Computed values

## Al4P3As (space group R3m), -0.5% biaxial strain in the (0001) plane
r2SCAN results
theoretical smallest direct gap: 2.597 eV

## AlN (space group Fm-3m), biaxial ε_∥ = +1.2%, (001) plane
r2SCANh results
theoretical smallest direct gap: 7.085 eV
lab value: AlN (F-43m): smallest direct gap 5.93 eV (film, spectroscopic ellipsometry)